Simulation summary

Compound	Space group	Case	Theory	Remark	Result	observed
Mg2Hg3Se4Te	Imm2	-	MACE-MPA-0 (machine-learned potential)	-	formation energy from the elements -0.6 eV atom⁻¹	-
Ca2MnO3	Immm	+3.6% uniaxial strain along [010]	optB88-vdW+U	-	net spin moment 0.0 Bohr magnetons per atom	-
triclinic C8H6O4S2W	#2	at 1 GPa	optB86b-vdW	-	reciprocal of the direction-averaged inverse hole effective mass 3.422 m_0	-
orthorhombic V2MoO8	#35	-0.75% uniaxial strain along [100]	DFT (PBEsol)	-	volume per atom 13 Å³/atom	unstrained V2MoO8 (Cmm2): volume = 13.18 Å³/atom (diffraction)
SnPt4SSe9	P3m1	-	PET-MAD-S 1.6 (machine-learned potential)	doubtful: it includes the strain energy of another functional's geometry	formation energy from the elements -0.5 eV atom⁻¹	-
rhombohedral CsIn4I5	#166	-	HSE06 hybrid DFT	-	ρ_calc 4.385 g/cm3; mean nearest-neighbour distance 3.569 Å; a-axis lattice constant 5.083 Å; c-axis length 62.27 Å; ⟨d⟩ from the Cs site to its 6 NNs 3.828 Å	-
tetragonal InAl4NSb4	#82	at 1 GPa	HSEsol	-	theoretical minimum direct band gap 1.348 eV; reciprocal of the direction-averaged inverse hole effective mass 0.586 m_0	-
monoclinic C2H6Mg	#14	-	mBJ	-	theoretical minimum direct band gap 5.448 eV	-
tetragonal Nb2TiMo	#123	on the lattice of Nb2WMo	PET-OMat-S (machine-learned potential)	-	Hill shear modulus 24.36 GPa; polycrystalline Young's modulus (Hill) 69.73 GPa; C11 250.1 GPa; C12 130.9 GPa; C13 136.9 GPa; C33 214.8 GPa	-
cubic MnFe3N4	#215	-	PBEsol+SOC	-	theoretical band gap 0.0 eV	-
Sn2ZrS4Te2	P-3m1	-0.75% uniaxial strain along [11-20]	r2SCAN+rVV10	-	mean transverse normal strain 0.239 %	-
KNbO3	P4mm	-	r2SCAN meta-GGA	-	volume per atom 13 Å³/atom	volume = 12.98 Å³/atom (diffraction)
monoclinic OsRuFe2P4	#6	-	HSE06 hybrid DFT	-	net spin moment 0.2 Bohr magnetons per atom	-
tetragonal Ni2Al	#140	-	DFT (PBEsol)	-	formation energy from the elements -0.2 eV atom⁻¹	-
Fe6CoSi	P4/mmm	+0.5% biaxial strain in the (110) plane	r2SCAN meta-GGA	-	net spin moment 2.0 Bohr magnetons per atom	-
monoclinic CdN3	#14	at 8 GPa	HSE06+D3	-	theoretical band gap 1.0 eV	-